compound, symmetry, case, theory, result, experiment
YMnCo4, "P6_3mc, no. 186", (10-10)-oriented surface, r2SCAN meta-GGA, surface formation energy 1.75 J/m², -
Sr3Ca2YAlSn5O18, "P3, no. 143", -, HSE06 hybrid DFT, magnetic moment 0.00 μB per atom, -
MgCdTe2, I-42d, -, r2SCAN+rVV10, ΔE_f -0.77 eV/atom, -
Ga6ON5, "R3m, no. 160", -, r2SCAN meta-GGA, bulk modulus K 184 GPa, -
CaZn2Ti2Nb2O12, "R-3, no. 148", -, HSE06 hybrid DFT, ε_inf 4.35; lowest zone-centre optical mode frequency 72 cm⁻¹; highest optical phonon frequency for q → 0 including the nonanalytic term 791 cm⁻¹, -
alpha-lanthanum metaborate, -, -, r2SCAN meta-GGA, cell volume per atom 10.6 A^3/atom, volume 10.53 Å³/atom (diffraction)
Sc7TiNb2N10, "R-3m, no. 166", -, r2SCAN meta-GGA, mass density 5.25 g/cm3; formation energy with respect to competing phases 0 meV/atom; cohesion energy 6.71 eV/atom; density of states at the Fermi energy 0.09 per eV per atom, -
MnV5O12, "Pm, no. 6", -, r2SCANh, magnetic moment 0.44 μB per atom, -
In4As3Te, "I-42m, no. 121", -, r2SCAN+rVV10, ΔE_f -0.27 eV/atom, -
La2NdTe3, P-62m, -, "r2SCAN, for the best-conducting or the mean polarisation", ħω at interband Im ε = 1 (best-conducting or mean polarization) 0.97 eV; lowest plasmon energy (best-conducting or mean polarization) 0.55 eV, -
Fe3Co9Si3B, "I4mm, no. 107", -, r2SCAN meta-GGA, cell volume per atom 10.4 A^3/atom, -
CaMg4SnBi2, "R-3m, no. 166", (10-14)-oriented surface, r2SCAN meta-GGA, IP 3.75 eV, -